First-principles data

| formula | space group | system | method | remark | result | experiment |
|---|---|---|---|---|---|---|
| TaWCN | Pmm2 | - | SevenNet-l3i5 (machine-learned potential) | - | lowest optical-branch frequency at the BZ center (negative for an imaginary mode) 80.77 cm^-1 | - |
| CdF2 | P42/mnm | -2.4% biaxial strain in the (001) plane | PBEsol | - | volume per atom 15.0 Å3/atom | unstrained CdF2 (Fm-3m): volume 13.03 Å³/atom (diffraction) |
| W3MoTe8 | P-6m2 | - | rVV10 | - | G_VRH 28.30 GPa; isotropic Young's modulus in the Voigt–Reuss–Hill (VRH) scheme 68.93 GPa; elastic constant C11 119.3 GPa; elastic constant C12 27.55 GPa; elastic constant C13 14.24 GPa | - |
| Ni2ZnSi | Fm-3m | on the lattice of Ni2ZnGe | r2SCAN | - | net magnetic moment μ 0.00 Bohr magnetons per atom | - |
| WNbCSi | R3m | - | SevenNet-l3i5 (machine-learned potential) | - | bulk modulus B0 186 GPa | - |
| WC-type tantalum nitride | - | -3% isotropic strain within the (0001) plane | LAK | - | density of states N(E) averaged over approximately EF ± 0.2 eV 0.021 states/eV per atom; ΔE vs. the undeformed cell 55.12 meV/atom; average of the two in-plane principal stresses (tension taken as positive) -27.89 GPa | - |
| bismuth titanium aluminum oxide Bi2TiAlO6 | R3 | - | PBEsol | - | mass density 8.428 g/cc; average nearest-neighbor distance 2.006 Å; lattice parameter a 5.516 Å; unit cell dimension c 13.21 Å; average Ti-site bond length (6 nearest neighbors) 2.017 Å | - |
| AgCu3Co2Bi2 intermetallic | R3m | using the AgCu3Co2Sn2 cell parameters | PBEsol | - | density of states N(E) averaged over approximately EF ± 0.2 eV 0.756 states/eV per atom; spin polarization near EF -27.68 %; highest spin moment of any atom 0.689 Bohr magnetons | - |
| fluorite-type cobalt disilicide | Fm-3m | +0.5% axial strain in the [111] direction | PBE | without LO-TO splitting | top zone-centre optical mode 330 cm^-1 | - |
| nickel monoboride | Cmcm | +0.75% axial strain in the [001] direction | PBEsol | - | theoretical band gap 0.00 eV | unstrained NiB (Cmcm): band gap 0 eV (metallic, no gap) |
| wurtzite gallium nitride | - | sheared by +3% between the [1-100] and [0001] axes | PET-OMat-S (machine-learned potential) | without LO-TO splitting | top zone-centre optical mode 657 cm^-1 | unstrained GaN (P63mc): highest zone-centre phonon 692 cm⁻¹ (300 K, inelastic x-ray scattering) |
| CsCl-type iron monoaluminide | - | (001)-plane biaxial strain: +1.6%, cell clamped out of plane | PBEsol | - | density of states N(E) averaged over approximately EF ± 0.2 eV 1.153 states/eV per atom; mean magnitude of the group velocity on the Fermi surface 2.951 10⁵ m/s; spin polarization near EF -76.33 %; highest spin moment of any atom 0.771 Bohr magnetons | unstrained FeAl (Pm-3m): ordered moment 0 μB (for Fe) |